DFT results

compound & space group & system & method & remark & result & experiment \\
\hline
chalcopyrite GaAgSe2 & - & point defect V_{Ag}×, Ag-rich conditions & r2SCAN+rVV10 & - & E_form 0.57 eV & - \\
LaNa2Ge4 & Immm & - & DFT-r2SCAN & - & mean atomic volume 24.1 Å³/atom & - \\
Hg4YbCs7Ge4Te16 & P1 & - & HSEsol & - & ΔH_f -0.63 eV per atom & - \\
Y2PtGe & P21/m & neutral Y vacancy, Y-rich & DFT-r2SCAN & - & E_form 4.12 eV & - \\
InPt & P6_3/mmc & (10-10) surface plane & DFT-r2SCAN & - & E_vac − E_F 4.09 eV & - \\
Al2MgGeN4 & I-42m & pH: 7 & a Pourbaix diagram (r2SCAN, with tabulated energies of ions and oxides) & - & Pourbaix decomposition energy at pH 7 and 1.23 V 2.94 eV per atom; dissolved plus gaseous atom fraction on an O- and H-free basis (pH = 7, E = 1.23 V) 62 %; volume ratio of oxygen-containing solid products to the parent phase at pH 7 and 1.23 V 1.1 & - \\
Cd3Y & Cmcm & - & DFT-PBEsol & - & total magnetic moment per atom 0.00 μ_B/atom & - \\
ScPdZn & P-62m & - & DFT-r2SCAN & - & bulk modulus 109 GPa & - \\
CoMnGe & P6_3mc & - & DFT-r2SCAN & - & elongation of the equilibrium crystal shape 1; mean specific surface energy of the Wulff polyhedron 1.32 J m⁻² & - \\
PtIrLa3 & C2/m & (100) surface plane & DFT-r2SCAN & - & surface energy per unit area 0.79 J m⁻² & - \\
Cu2MgSiS4 & Pmn21 & - & a search for surface states (r2SCAN+rVV10) & - & computed intrusion of empty surface bands into the bulk gap 0.00 eV; computed extent of occupied surface states into the band gap 0.00 eV; computed part of the energy gap E_g taken up by surface states 0.00 eV & - \\
Ca7Mo4O19 & C2/m & - & DFT-r2SCAN & - & mean atomic volume 12.0 Å³/atom & - \\
NaGdS2 & R-3m & - & DFT-HSE06 & - & computed band gap 3.20 eV & NaGdS2 (R-3m): band gap = 3.76 eV (doped, band edge in photoluminescence excitation) \\
UPr2N3 & C2/m & point defect V_{N}× & r2SCAN+rVV10 & 4f moments left out & change in total cell magnetization due to one vacancy 0.71 μ_B & - \\
Bi2ZnSr & I4/mmm & point defect S_{i} & r2SCAN+rVV10 & - & volume change on inserting one S atom 47.9 Å³; S-induced change in net cell magnetic moment (one atom added) 0.00 μ_B & - \\
Rh3LaB & Pm-3m & - & DFT-r2SCAN & - & ΔH_f -0.73 eV per atom & - \\